DFT results

Within DFT-LDA, the (110) surface of ClCsFRb (P4mm) (9.5 Å film) is found to have a computed smallest direct gap of 4.545 eV. The (100) surface of GeSiW (I4mm) (9.9 Å film) was studied in DFT-LDA, where its work function equals 4.8 eV. Within r²SCAN, the (110) surface of 3C-CSi (7.7 Å film, hydrogen-capped) is found to have a computed band gap of 2.4 eV. When bulk CSi (3C, F-43m) is measured, the band gap is 2.2 eV (298 K). Within GGA-PBE, the (11-20) surface of CoNi2Si6 (P-3m1) (5.7 Å film) is found to have a surface energy of 1.5 J/m². Within vdW-DF-cx, the (11-20) surface of 3R-AgInO2 (9.9 Å film) is found to have a computed band gap of 0.5 eV. Measurements on bulk AgInO2 (α, delafossite, R-3m) find a band gap of 1.9 eV. An isolated sheet of ITl (Cmcm) (1 layer) was studied in HSE06@PBE, where its electron affinity equals 2.2 eV. Experimentally, ITl (Cmcm) has an electron affinity of 3 eV. Within GGA-PBE, the (11-20) surface of SrCuSb (P63/mmc) (8.9 Å film) is found to have a computed smallest direct gap of 0.783 eV. In3GaAlSb5 (Pm) was studied in GGA-PBE, where its energy of formation equals -0.1 eV per atom. Within DFT-LDA, ClLa5Sn3 (P63/mcm) is found to have a density of states within about 0.4 eV of the Fermi level of 0.850 states/eV per atom. IrRu (P4/mmm) was studied in WC, where its density of states within about 0.2 eV of the Fermi level equals 0.931 states/eV per atom and its mean Fermi velocity equals 6.689 10⁵ m/s. The (11-20) surface of CGe3 (P3m1) (5.4 Å film) was studied in PET-OMat-S (machine-learned potential), where its surface energy equals 0.5 J/m². elpasolite Cl6Cs2InNa was studied in GGA-PBE, where its computed smallest direct gap equals 3.120 eV. When Cl6Cs2InNa (Fm-3m) is measured, the optical gap is 4.9 eV (powder, UV-vis absorption). Nb2Si6Ta (C222) was studied in GGA-PBE, where its density of states within about 0.4 eV of the Fermi level equals 0.322 states/eV per atom and its energy of mixing from TaSi2 and NbSi2 in the P6222 structure equals -1.249 meV/atom. A neutral O-site vacancy (next to 1 Ga and 3 Sc) in GaMgO4Sc (R3m) (28-atom cell, from the pure elements) was studied in SevenNet-0 (machine-learned potential), where its defect formation energy equals 5.2 eV. Within GGA-PBE, Sn substituting for Al in AlGa3O6 (R3) (1 in 4) is found to have a computed widest gap near the Fermi level of 2.724 eV and a computed gap between filled and empty levels of 0.000 eV. In the lab, Al0.5Ga1.5O3 (alloy, monoclinic beta, C2/m) shows a band gap of 5.15 eV (film, XPS energy loss onset). Within GGA-PBEsol, FeB-type LaSi is found to have a density of states within about 0.4 eV of the Fermi level of 0.817 states/eV per atom.